Computed values

Crystal  Space group  System  Theory  Remark  Calculated band gap [eV]  measured
MgO4Zn3  Pm  +0.75% uniaxial strain along [001]  HSE06@PBE  -  3.1  MgO4Zn3 (alloy, P63mc): band gap = 3.83 eV (film, optical absorption)
As4LaSc3Se4  Pm  -  M06  -  1.1  -
L12 Fe3Pt  -  -  r2SCAN  -  0.0  -
BaO6PbTi2  Amm2  at 10 GPa  AM05  -  1.9  -
PdCu2Al3  P4/mmm  +1.6% biaxial strain in the (001) plane, other dimensions held  HSE12  -  0.0  -
trigonal potassium hexafluorogermanate  -  +1.2% biaxial strain in the (0001) plane  HSE06@PBE  -  8.4  -
C10H10F6IN2P  C2/m  -0.5% biaxial strain in the (100) plane  HSE06+D3(BJ)  -  4.7  -
HfIrSb  P-42m  -  HSE12s  -  0.0  -
HfSSe3Sn  -  two-dimensional (2D) nanosheet  HSE06  -  0.5  -
InBNSb  P3m1  -  r2SCAN  -  0.0  -
C5H4Br2OS2  C2/c  at 2 GPa  DSH  -  4.2  -
CsI2KO12Ti2  C2  +0.8% biaxial strain in the (001) plane  evGW@r²SCAN  -  5.6  -
MnO  P63mc  on the lattice of CdO  TM  -  0.0  unstrained MnO (Fm-3m): band gap = 3.6 eV (298 K)
monoclinic carbon tetrabromide  -  at 8 GPa  HSE06+D3(BJ)  -  3.4  -
HfMo2S8  P-3m1  -  HSE06+D3  -  1.2  -
GeNi5Pb  P4/mmm  on the lattice of Pt5PbGe  LDA  -  0.0  -
BaPdZn3  Pm-3m  -  LAK  -  0.0  -
perovskite LaNiO3  R-3c  -  r²SCAN+SOC  -  0.0  band gap = 0 eV (a metal, no gap)
lead selenide (PbSe)  I4/mmm  -  HSE12  -  1.2  PbSe (phase not stated): band gap = 0.27 eV (300 K, at L point)
Ge2Se3  C2/c  -  r2SCAN  doubtful: it relaxed to a cell whose proportions differ from the given one's by over 8%  0.2  Ge2Se3 (amorphous): optical gap = 1.8 eV
Ba2BiLi2Sb  Imma  -2% biaxial strain in the (001) plane  HSE06  -  0.6  -
Cu4GaPd  F-43m  -  r2SCAN  -  0.0  -
BiNiPd6  P4/mmm  +2% uniaxial strain along [001], other dimensions held  HSE06  -  0.0  -
Co5Ta3  Cmmm  at 8 GPa  r2SCAN  -  0.0  -